Calculated properties

Q: What does PBEsol give for CuF6Ge [P-1] (-1% isotropic strain within the (001) plane)?
A: The net magnetization is 0.1 μ_B/atom.

Q: What does r2SCAN give for L10 FePt [P4/mmm]?
A: The net magnetization is 1.8 μ_B/atom.
In the lab, it shows a net moment of 1.7 μB/atom.

Task: estimate the r2SCAN result for Mg2Sc2MoWO8 [C2/m] (+0.75% uniaxial strain along [010]) (remark: not the ground state).
Answer: net magnetization 0.0 μ_B/atom

Q: What does r2SCAN give for wolframite NiO4W (-2% isotropic strain within the (001) plane) (remark: not the ground state)?
A: The net magnetization is 0.3 μ_B/atom.

Q: What does AM05 give for CrMoSi4C6 [P3m1]?
A: The net magnetization is 0.2 μ_B/atom.

Q: What does MGGAC give for MnSe [I-4m2]?
A: The net magnetization is 0.0 μ_B/atom.

Q: What does optB88-vdW give for CrSeTe [P3m1]?
A: The net magnetization is 0.8 μ_B/atom.

Task: estimate the PBEsol+SOC result for AgCoNi2 [R-3m].
Answer: net magnetization 0.7 μ_B/atom

Task: estimate the r²SCAN+D3(BJ) result for BaIr [R-3m] (remark: doubtful).
Answer: net magnetization 0.4 μ_B/atom

Task: estimate the r2SCAN result for Co2FeGa [Fm-3m] (+1.6% isotropic strain within the (001) plane).
Answer: net magnetization 1.3 μ_B/atom
When unstrained Co2FeGa (Fm-3m) is measured, the saturation moment per atom is 1.29 μB (at 4.2 or 5 K).

Q: What does r²SCAN+rVV10 give for Pt2Se4Te2V [C2/m]?
A: The net magnetization is 0.2 μ_B/atom.

Q: What does optPBE-vdW give for AuPbPr [P63mc]?
A: The net magnetization is 0.7 μ_B/atom.

Q: What does rVV10 give for MoS4Te [P2/m] (+3% isotropic strain within the (100) plane) (remark: doubtful: it relaxed to a cell whose proportions differ from the given one's by over 8%)?
A: The net magnetization is 0.1 μ_B/atom.

Q: What does r2SCAN give for spinel MgO4V2 [Fd-3m] (+3% isotropic strain within the (001) plane) (remark: not the ground state)?
A: The net magnetization is 0.6 μ_B/atom.

Task: estimate the r²SCAN+SOC result for MoMn2Al [Fm-3m] (remark: doubtful).
Answer: net magnetization 1.3 μ_B/atom

Q: What does r2SCAN give for Ta3Cr [Pm-3n]?
A: The net magnetization is 0.5 μ_B/atom.

Task: estimate the HSE06 result for CdCoSe4Sn [I-4] (remark: not the ground state).
Answer: net magnetization 0.4 μ_B/atom

Task: estimate the PBEsol result for MnAu5 [P-62m] (at 6 GPa).
Answer: net magnetization 0.7 μ_B/atom

Task: estimate the r²SCANh result for HI2Nd [P63/mmc].
Answer: net magnetization 0.8 μ_B/atom

Task: estimate the LDA+SOC result for Mn3SnAs [P-4m2].
Answer: net magnetization 0.0 μ_B/atom

Q: What does HSE06 give for O2PbTiZr [Cmcm]?
A: The net magnetization is 0.2 μ_B/atom.

Q: What does rev-vdW-DF2 give for Sc3CoNiPt [I4/mmm]?
A: The net magnetization is 0.1 μ_B/atom.

Task: estimate the rMGGAC result for FeGe2 [I4/mcm] (at 9 GPa).
Answer: net magnetization 0.5 μ_B/atom

Task: estimate the r2SCAN result for CoLi2O2S2Sr2 [I4/mmm] (-0.75% [001] uniaxial strain).
Answer: net magnetization 0.3 μ_B/atom

Q: What does r2SCAN give for TiAl5 [P6322]?
A: The net magnetization is 0.2 μ_B/atom.

Task: estimate the HSE06 result for FeIr2Ta [I-4m2] (remark: not the ground state).
Answer: net magnetization 0.9 μ_B/atom

Task: estimate the r2SCAN result for Fe5Mn [P2/m] (remark: doubtful: the cell isn't fully relaxed).
Answer: net magnetization 2.7 μ_B/atom

Task: estimate the WC result for MnNaSb [P4/nmm].
Answer: net magnetization 0.0 μ_B/atom

Q: What does PBEsol give for CrCuSe2 [R3m] (5 GPa)?
A: The net magnetization is 0.7 μ_B/atom.

Q: What does PBEsol give for double perovskite Ba2MgO6Re?
A: The net magnetization is 0.1 μ_B/atom.
In experiments on it, the saturation moment per atom is 0.0307 μB (2 K, magnetometry at 7 T along the easy [110] axis).

Q: What does HSE06+D3(BJ) give for HfSe2Te2V [P2/m]?
A: The net magnetization is 0.2 μ_B/atom.

Q: What does PBEsol give for K2RuClBr5 [I4mm]?
A: The net magnetization is 0.2 μ_B/atom.